DFT results

Calculations on AgAuCd2 intermetallic [Fm-3m, No. 225] with r2SCAN yield a volume per atom of 19 Å³/atom. Experiment gives it a volume of 18.35 Å³/atom (diffraction). Calculations on Li3FeO4 (lithium iron oxide) [Cmmm, No. 65] with r2SCAN+U yield a mass density of 3.61 g/cc, a formation energy ΔE_cp relative to the most competing phases of 79 meV per atom and a N(E_F) of 0.14 per eV per atom. With rev-vdW-DF2, we obtain for NaAcTi2O6 (sodium actinium titanium oxide) [R3, No. 146] a ΔE_f of -3.2 eV per atom. Calculations on AuSbTe [C2/c] with HSE06 yield a theoretical minimum direct band gap of 0.81 eV. With r2SCAN, we obtain for InBi intermetallic [P4/nmm, No. 129] a phonon-limited resistivity at room temperature along the most conductive direction (r2SCAN) of 40.65 uOhm cm, a resistivity anisotropy ρ_max/ρ_min (r2SCAN) of 1.85, a phonon-limited resistivity at 77 K from the Ziman formula (r2SCAN) of 11.15 uOhm cm, a phonon-limited (1/ρ)(dρ/dT) at room temperature from r2SCAN of 0.338 % per K, a Drude relaxation time at room temperature (r2SCAN) of 9.5 fs and a Drude plasma frequency calculated with r2SCAN of 3.28 eV. Calculations on VCoSi (vanadium cobalt silicide) [Pnma, No. 62] with r2SCAN yield a volume per atom of 12 Å³/atom. In experiments on VCoSi (Pnma), the volume is 12.23 Å³/atom (293 K, diffraction). With r2SCAN+D4, we obtain for H2O3V [Amm2, No. 38] a ΔE_f of -1.9 eV per atom. With PBEsol, we obtain for SrRhCuGe2 [I-4m2] a net magnetization of 0.0 μ_B/atom. Calculations on PdAu2 intermetallic [Cmcm, No. 63] with isotropic Eliashberg theory in PBEsol yield a superconducting transition temperature from isotropic Eliashberg theory of 0.0 K. With optB86b-vdW, we obtain for Br2I2Ta [Immm, No. 71] a net magnetization of 0.0 μ_B/atom. With PBEsol, we obtain for LaRu2As2 (lanthanum ruthenium arsenide) [I4/mmm, No. 139] a ρ(300 K) for 8 nm × 8 nm wire of 31.9 uOhm cm. Calculations on SrMo2P2 [I4/mmm] with r2SCAN yield a mass density of 5.75 g/cc, a formation energy ΔE_cp relative to the most competing phases of 81 meV per atom, a cohesive energy (E_coh) of 4.69 eV per atom and a N(E_F) of 0.53 per eV per atom.